First-principles data

- Na2ZrBr6 (space group Fm-3m): r²SCAN E$_f$ -1.7 eV/atom
- carbon dioxide (space group P4$_2$/mnm), external pressure of 4 GPa: r2SCAN+D3(BJ) volume per atom 11 Å3/atom; vs lab value: CO2 (Pa-3) at ambient pressure: volume = 14.82 Å³/atom (150 K, diffraction)
- β-mercury sulfide: vdW-DF-cx+U highest phonon frequency at q = 0 for the cell used in the calculation 267.6 cm-1
- zinc thioaluminate (space group P$\bar{4}$2m), in the ZnAl$_2$Se$_4$ lattice: HSE06+BSE RI at 589 nm (incl. excitons) 2.442
- Ca$_2$HfZrGe$_2$O$_{10}$ (space group P$\bar{1}$): r2SCAN0 (remark: doubtful: it includes the strain energy of another functional's geometry) mixing energy relative to CaHfGeO$_5$ and CaZrGeO$_5$ in the C2/c structure -1.285 meV atom⁻¹
- SnSe$_2$O$_6$ (space group P2$_1$/c): r2SCANh calculated band gap E$_g$ 4.8 eV
- CoPdCu$_2$N (space group P4/mmm), -1.5% equibiaxial strain in (001): GGA-PBEsol calculated band gap E$_g$ 0.0 eV
- La$_2$Si (space group Cmcm): SevenNet-l3i5 (machine-learned potential) (remark: doubtful: it relaxed to a cell whose proportions differ from the given one's by over 8%) E$_f$ -0.5 eV/atom
- SrCuGe (space group P63/mmc): MN12-L electronic density of states near the Fermi level (within about 0.2 eV) 0.807 states/eV per atom
- Cd$_2$MnCl$_6$ (space group P$\bar{3}$1m): optPBE-vdW total magnetic moment per atom 0.6 μB/atom
- AgSeO4 (space group P-1): GGA-PBEsol volume per atom 16 Å3/atom
- ordered Mg$_{0.5}$Zn$_{0.5}$O (space group C2/m), external pressure of 2.5 GPa: GGA-PBEsol (remark: without LO-TO splitting) highest phonon wavenumber at q = 0 (without LO–TO splitting) 543 cm-1
- Pb$_4$O$_2$SBr$_2$ (space group C2/m): HISS calculated band gap E$_g$ 2.7 eV
- HfZrMoAu (space group P4mm): SevenNet-0 (machine-learned potential) (remark: doubtful: it relaxed to a cell whose proportions differ from the given one's by over 8%) elastic stiffness coefficient c$_{44}$ 21.89 GPa, Poisson's ratio (Voigt–Reuss–Hill average) 0.427, polycrystalline longitudinal elastic wave velocity v$_l$ 4.032 km/s, shear sound speed (polycrystalline) 1.436 km/s, Θ$_D$ (elastic) 180.4 K
- Sr$_2$RuAlO$_6$ (space group Fm$\bar{3}$m), +1% equibiaxial strain in (001): LDA (remark: not the ground state) calculated band gap E$_g$ 0.0 eV
- Al$_3$Ru$_2$ (space group P$\bar{3}$m1): LDA calculated band gap E$_g$ 0.0 eV
- Nb3Ni2 (space group I4/mmm): HSE frequency of the lowest Γ-point optical mode (negative values denote imaginary frequencies) 113.6 cm-1
- cubic iron(II,III) oxide, external pressure of 5 GPa: AM05 calculated band gap E$_g$ 0.0 eV
- HfCuAl (space group P$\bar{6}$m2): r2SCAN+rVV10+SOC electronic density of states near the Fermi level (within about 0.2 eV) 0.519 states/eV per atom
- Y$_2$BiO$_2$ (space group I4/mmm): GGA-PBEsol electronic density of states near the Fermi level (within about 0.4 eV) 0.119 states/eV per atom
- Mg$_2$Cu$_2$SnSb (space group P$\bar{4}$m2): GGA-PBEsol volume per atom 19 Å3/atom
- Al$_4$GaPAs$_4$ (space group R3m): GFN1-xTB (tight binding) (remark: without LO-TO splitting) highest phonon wavenumber at q = 0 (without LO–TO splitting) 374 cm-1
- Hf$_2$PdAg (space group Fm$\bar{3}$m): HSEsol volume per atom 19 Å3/atom
- YAgOTe (space group R$\bar{3}$m): MACE-MPA-0 (machine-learned potential) E$_f$ -1.8 eV/atom